{"formula": "Al3PAs2", "sg": "P63mc, no. 186", "xc": "DFT-PBEsol", "density [g/cm³]": 3.287, "mean nearest-neighbour distance [angstrom]": 2.412, "unit cell dimension a [angstrom]": 3.957, "length of lattice vector c [angstrom]": 19.51, "Al-site bond length averaged over the 4 nearest neighbours [angstrom]": 2.429}
{"formula": "InGaP2", "sg": "P3m1, no. 156", "xc": "GW (G0W0 from PBE)", "theoretical E_gap [eV]": 1.03, "measured": "InGaP2 (phase not stated): band gap 1.83 eV (p-type)"}
{"formula": "rock-salt InSb", "sg": "Fm-3m", "xc": "MS2", "density of states within about 0.2 eV of the Fermi energy [states/eV per atom]": 0.606, "GH [GPa]": 10.51, "Young's modulus (Voigt–Reuss–Hill average) [GPa]": 29.72, "elastic modulus C11 [GPa]": 124.5, "elastic modulus C12 [GPa]": 23.55, "elastic modulus C44 [GPa]": 0.37, "measured": "InSb (zincblende, F-43m): shear modulus 24.2 GPa (isotropic polycrystal average), Young's modulus 61.9 GPa (isotropic polycrystal average)"}
{"formula": "IrO2", "sg": "P42/mnm, no. 136", "case": "-2.4% uniaxial deformation along [100]", "xc": "PET-MAD-S 1.6 (machine-learned potential)", "cell volume per atom [Å3/atom]": 10.6, "measured": "unstrained IrO2 (P42/mnm): volume 10.68 Å³/atom (diffraction)"}
{"formula": "In3GaO6", "sg": "R-3, no. 148", "case": "R-3 site ordering, fraction of unlike pairs = 12%", "xc": "DFT-PBEsol", "cell volume per atom [Å3/atom]": 12.0}
{"formula": "CuInS2", "sg": "P63/mmc", "xc": "SevenNet-l3i5 (machine-learned potential)", "elastic modulus C44 [GPa]": 3.86, "νH": 0.391}
{"formula": "Ti4TaGa4Al", "sg": "C2/m, no. 12", "case": "+2% uniaxial deformation along [001]", "xc": "SevenNet-l3i5 (machine-learned potential)", "E_strain [meV/atom]": 1.252, "σ_uniaxial (tensile > 0) [GPa]": 1.207}
{"formula": "Ti4IrCu3", "sg": "P4/mmm, no. 123", "xc": "DFT-PBE", "cell volume per atom [Å3/atom]": 14.7}